We ran DFT (PBEsol) on CaCdF4 (R-3m) and found that its volume per atom is 13.2 Å3/atom.

When the Zn-Bi compound Zn3Bi2 (Pn-3m) is calculated with PW91, the volume per atom is 28.0 Å3/atom.

Measurements on MoPt2Si3 (Pmc21) find a volume of 14.57 Å³/atom (293 K, diffraction). When molybdenum platinum silicide (MoPt2Si3) (Pmc2_1) is calculated with PET-OMAD-S (machine-learned potential), the volume per atom is 14.5 Å3/atom.

When TiMoCN (Cm) (ε_biax = -3.6% in the (001) plane) is calculated with SevenNet-0 (machine-learned potential), the volume per atom is 10.5 Å3/atom.

When the Fe-Co-Ni compound Fe3Co2Ni (Cmmm) (ε_biax = +1% in the (001) plane) is calculated with EAM (force field) (remark: doubtful: it relaxed to a cell whose proportions differ from the given one's by over 8%), the volume per atom is 11.5 Å3/atom.

We ran DFT (PBEsol) on Rb2SiBrI5 (I4mm) and found that its volume per atom is 37.7 Å3/atom.

We ran PET-MAD-S 1.6 (machine-learned potential) on ordered Zr0.6Hf0.4O2 (I4/mmm) (under 1.5 GPa) and found that its volume per atom is 10.8 Å3/atom.

We ran r2SCAN meta-GGA on Sr2ZrRuO6 (I4/m) (+2.4% biaxial strain in the (001) plane) and found that its volume per atom is 13.5 Å3/atom.

When ordered AlP0.4As0.6 (R3m) is calculated with MACE-MPA-0+D3(BJ) (machine-learned potential), the volume per atom is 21.7 Å3/atom.

When ordered W0.25Mo0.75Te2 (Pmm2) is calculated with r²SCAN+rVV10, the volume per atom is 25.8 Å3/atom.

Measurements on SnSe2 (P-3m1) find a volume of 25.74 Å³/atom (diffraction). We ran PET-OMAD-S+D3(BJ) (machine-learned potential) on SnSe2 (P42/mnm) and found that its volume per atom is 26.4 Å3/atom.

When barium silver oxide (BaAg2O2) (I4_1/amd) is calculated with DFT (PBEsol), the volume per atom is 18.2 Å3/atom.